Computed values

Calculations on Co2Ag in I4/mmm with vdW-DF-cx (remark: without LO-TO splitting) yield a highest phonon wavenumber at q = 0 (without LO–TO splitting) of 276 cm^-1.
Calculations on Ag2TiCl6 (silver titanium chloride) in R-3 with PBEsol+DMFT yield a largest long-lived d-shell local moment in the paramagnetic state of 0.000 μ_B and a largest instantaneous d-shell magnetic moment of 1.288 μ_B.
Calculations on CaPdGe (calcium palladium germanide) in P21/c with DFT (PBEsol) yield a B0 of 67 GPa.
Calculations on Ca3SiO in Pnma with r2SCAN meta-GGA yield an average volume per atom of 20.9 Å3/atom. As measured, it has a volume of 20.98 Å³/atom (diffraction).
Calculations on the Ni-Cu compound Ni2Cu3 in Immm (ε_biax = +1% in the (100) plane) with AM05 (remark: doubtful) yield a degree of spin polarisation around EF of -21.37 %.
Calculations on CuSnO2 (copper tin oxide) in C2/m with HSE06+D3(BJ) yield a net spin moment of 0.00 Bohr magnetons per atom.
Calculations on the Ta-Ir compound TaIr3 in Pmmn with PET-OMat-S (machine-learned potential) yield a Hill shear modulus of 158.8 GPa, an E_Hill of 409.2 GPa, a maximum zone-centre vibrational frequency of the computational cell of 179.6 cm^-1, a Poisson's ratio from the Hill-averaged bulk and shear moduli of 0.288, a polycrystalline longitudinal sound velocity of 5.074 km/s and a S-wave velocity of the polycrystalline material of 2.768 km/s.
Calculations on CoPdNi2Si4 (cobalt palladium nickel silicide) in Pm with DFT-LDA yield an electronic DOS in a window of about ±0.2 eV centered on the Fermi energy of 0.266 states/eV per atom.
Calculations on In2Zn2O5 (indium zinc oxide) in P-3m1 with evGW0@r2SCAN yield a calculated energy gap of 2.44 eV. In experiments on In2Zn2O5 (phase not stated), the band gap is 2.9 eV (3.6e+20 carriers per cm³).
With DFT (PBEsol), we obtain for the Y-Li-Sn compound YLi2Sn2 in P4/nmm an enthalpy of formation of -0.50 eV per atom.
Calculations on Cu3PS4 in P-43m with r2SCAN meta-GGA yield a polycrystalline longitudinal sound velocity of 5.596 km/s, a S-wave velocity of the polycrystalline material of 2.811 km/s and a Debye temperature (elastic) of 364.1 K.
With rev-vdW-DF2, we obtain for Ga2AlN2Sb in P63mc (at 1 gigapascals) an average volume per atom of 16.1 Å3/atom.